GGA-PBE run on TaMoN2 (space group #164) finished: volume = 10 Å3/atom
GGA-PBEsol run on Cd2HgF6 (space group P-3m1) finished: volume = 13 Å3/atom
optB88-vdW run on InSb-I, -2% uniaxial strain along [001] finished: volume = 37 Å3/atom [measured: unstrained InSb (F-43m): volume = 34.12 Å³/atom (diffraction)]
r²SCAN run on HfTaN2 (space group #38), +1% uniaxial strain along [001] finished: volume = 11 Å3/atom
GGA-PBE run on Pt2RuTiSi4 (space group #6), at 12 GPa finished: volume = 14 Å3/atom
MACE-MPA-0 (machine-learned potential) run on TiTa5Ru6 (space group #10), -3% biaxial strain in the (010) plane finished: volume = 15 Å3/atom
r2SCAN+rVV10 run on C (space group R-3m) finished: volume = 9 Å3/atom [measured: C (Fd-3m): volume = 5.67 Å³/atom (diffraction)]
GGA-PBE run on GaBBi2 (space group #156), +0.8% biaxial strain in the (0001) plane finished: volume = 27 Å3/atom
r2SCAN+D3(BJ) run on bismuthinite (Bi2S3) (space group Pnma), +1.2% biaxial strain in the (001) plane finished: volume = 25 Å3/atom [measured: unstrained Bi2S3 (Pnma): volume = 25.11 Å³/atom (diffraction)]
CHGNet 0.3.0 (machine-learned potential) run on Hf5ZrN6 (space group #189) finished: volume = 12 Å3/atom
PET-MAD-S 1.6+D3(BJ) (machine-learned potential) run on WS2 (space group #194), +2% uniaxial strain along [11-20] finished: volume = 18 Å3/atom [measured: unstrained WS2 (P63/mmc): volume = 17.68 Å³/atom (diffraction)]
PET-OMAD-S (machine-learned potential) run on Y2ScGaAlN5 (space group #8), +1.5% uniaxial strain along [100] finished: volume = 12 Å3/atom
optB88-vdW run on Na2O (space group Fm-3m) finished: volume = 14 Å3/atom [measured: volume = 14.25 Å³/atom (diffraction)]
r²SCAN run on B2NAs (space group #115), +1% biaxial strain in the (110) plane finished: volume = 10 Å3/atom
SevenNet-l3i5 (machine-learned potential) run on In3P2As (space group #156) finished: volume = 27 Å3/atom
GFN1-xTB (tight binding) run on ordered Ge0.2Si0.8 (space group #166) finished: volume = 22 Å3/atom